First-principles data

In the lab, unstrained SnTe (Fm-3m) shows a volume of 31.11 Å³/atom (diffraction). We ran r2SCAN meta-GGA on rock-salt SnTe (Fm-3m) (-1.5% biaxial strain in the (001) plane) and found that its atomic volume is 31.4 A^3/atom. We ran r2SCAN+D3(BJ) on a sheet of AuGaSSe (remark: doubtful) and found that its workfunction is 5.29 eV. We ran PET-OMat-S (machine-learned potential) on YCo2Si2 (I4/mmm) and found that its atomic volume is 14.6 A^3/atom. When Na2Ni2Ge2O7 (Ama2) is calculated with PBE+U, the unit cell dimension a is 14.14 Å, the b lattice parameter is 9.514 Å and the c lattice constant is 5.290 Å. We ran DFT (PBE) on SnSi4Ge5 (R3m) (-1% biaxial strain in the (11-20) plane) and found that its unit cell dimension a is 4.017 Å, its c lattice constant is 49.25 Å, its calculated density is 4.269 g/cm³, its average nearest-neighbor distance is 2.434 Å, its shortest Sn–neighbor distance in the first coordination shell is 2.560 Å and its maximum first-shell bond length around tin is 2.596 Å. We ran DFT (PBEsol) on NiAs-type MoN (P6_3/mmc) (under biaxial strain of +2% in the (0001) plane) and found that its density of states within about 0.2 eV of the Fermi energy is 0.475 states/eV per atom, its mean carrier speed at the Fermi energy is 6.849 10⁵ m/s, its strain-induced change in total energy is 16.19 meV atom⁻¹ and its half-trace of the in-plane stress tensor (compression negative) is 12.88 GPa. We ran r2SCAN meta-GGA on SnSiO4 (R-3m) (under 8 GPa pressure) (remark: doubtful) and found that its direction-averaged hole mass m_h (harmonic mean) is 3.822 m0. We ran MACE-MPA-0 (machine-learned potential) on Co4HfNbSi4 (Cmmm) (ε_biax = +2.4% in the (010) plane, all other strains zero) and found that its strain-induced change in total energy is 19.50 meV atom⁻¹ and its half-trace of the in-plane stress tensor (compression negative) is 9.343 GPa. When PbCdSSe (R3m) is calculated with DFT-LDA (remark: doubtful: it includes the strain energy of another functional's geometry), the enthalpy of formation is -0.46 eV atom⁻¹. When Ti3N2O3 (Cmc2_1) is calculated with DFT (PBEsol), the average electron effective mass is 1.26 m0. When GeSb2Te4 (R-3m) is calculated with LAK, the density of states within about 0.2 eV of the Fermi energy is 0.267 states/eV per atom. When AuCuSn2 (Pnnm) is calculated with SCAN, the density of states within about 0.2 eV of the Fermi energy is 0.320 states/eV per atom. In experiments on HfC (face-centred cubic, Fm-3m), the density is 12.7 g/cm³ (theoretical density). We ran DFT-LDA on HfC (P3m1) and found that its calculated density is 10.54 g/cm³, its average nearest-neighbor distance is 2.128 Å, its unit cell dimension a is 3.591 Å, its c lattice constant is 26.89 Å and its avg. NN distance at the Hf site (4 neighbors) is 2.144 Å. When BiSbSTe2 (R3m) is calculated with PET-OMat-S+D3(BJ) (machine-learned potential), the arithmetic mean of the Voigt and Reuss shear moduli is 16.81 GPa, the E_VRH is 44.09 GPa, the elastic tensor component C11 is 66.95 GPa, the elastic tensor component C12 is 27.84 GPa, the elastic tensor component C13 is 28.97 GPa and the elastic tensor component C33 is 49.13 GPa. We ran DFT (PBE) on ZrTa2WN4 (Cmmm) (under 3 GPa pressure) and found that its atomic volume is 10.8 A^3/atom. When CdZnPF (P-6m2) is calculated with DFT-LDA, the atomic volume is 17.7 A^3/atom. When Li2NbAsO6 (R3) is calculated with DFT (PBEsol) (remark: without LO-TO splitting), the highest optical phonon frequency at Γ is 740 cm⁻¹. We ran SevenNet-l3i5 (machine-learned potential) on W2PdNi (Pmmm) and found that its atomic volume is 14.6 A^3/atom. We ran SevenNet-l3i5 (machine-learned potential) on PbAl2SnO6 (P-3m1) and found that its compression modulus is 127 GPa. We ran PBE+U on Cu2VSiO5 (P21) and found that its enthalpy of formation is -1.97 eV atom⁻¹. When W2Mo2SeTe7 (Pm) is calculated with rev-vdW-DF2, the shortest Mo–neighbor distance in the first coordination shell is 2.572 Å and the maximum first-shell bond length around molybdenum is 2.746 Å. We ran rigid-ion Morse (force field) on BaSrTi2O6 (Amm2) (remark: doubtful) and found that its relative energy vs. Pmm2 ordering is 2.656 meV atom⁻¹. When unstrained HfO2 (phase not stated) is measured, the smallest direct gap is 5.9 eV. We ran RPBE on HfO2 (P42/nmc) (+2% biaxial strain in the (110) plane) and found that its calculated smallest direct gap is 4.832 eV. When HfSi2O6 (C222) (uniaxial strain ε = -1% along [010]) is calculated with HSE06@PBE, the calculated bandgap energy is 6.63 eV. When Hg5Se2Te3 (R3m) (+3% biaxial strain in the (001) plane, other dimensions held) is calculated with DFT (PBE), the average nearest-neighbor distance is 2.821 Å, the shortest Te–neighbor distance in the first coordination shell is 2.893 Å and the maximum first-shell bond length around tellurium is 2.913 Å. As measured, SrMnO3 (4H hexagonal perovskite, P63/mmc) has a band gap of 2.5 eV (film, UV-Vis transmission). When cubic perovskite SrMnO3 (constrained to the SrVO3 lattice) is calculated with BLYP, the calculated bandgap energy is 0.00 eV. We ran DFT (PBEsol) on ZrO2 (C2/m) and found that its d_min(Zr–any atom) is 1.925 Å. When Sr2TiNbO6 (I4/m) is calculated with vdW-DF2 (remark: doubtful: it includes the strain energy of another functional's geometry), the enthalpy of formation is -3.36 eV atom⁻¹. When NiAl3O6 (Pc) is calculated with PBE+U, the atomic volume is 9.0 A^3/atom. When HfZr2CN2 (P3m1) is calculated with PET-OMat-S (machine-learned potential), the elastic tensor component C44 is 158.5 GPa, the polycrystalline Poisson's ratio ν (Hill average) is 0.241, the v_L (polycrystal) is 6.870 km s⁻¹, the polycrystalline shear wave velocity is 4.014 km s⁻¹ and the Debye temperature (elastic) is 574.1 K. We ran r2SCAN meta-GGA on CrMnSbO6 (P42nm) and found that its largest single-site spin moment (m_max) is 2.830 μB. When IrPd3Si4 (Pm) (under 8 GPa pressure) is calculated with r2SCAN+rVV10, the density of states within about 0.2 eV of the Fermi energy is 0.210 states/eV per atom.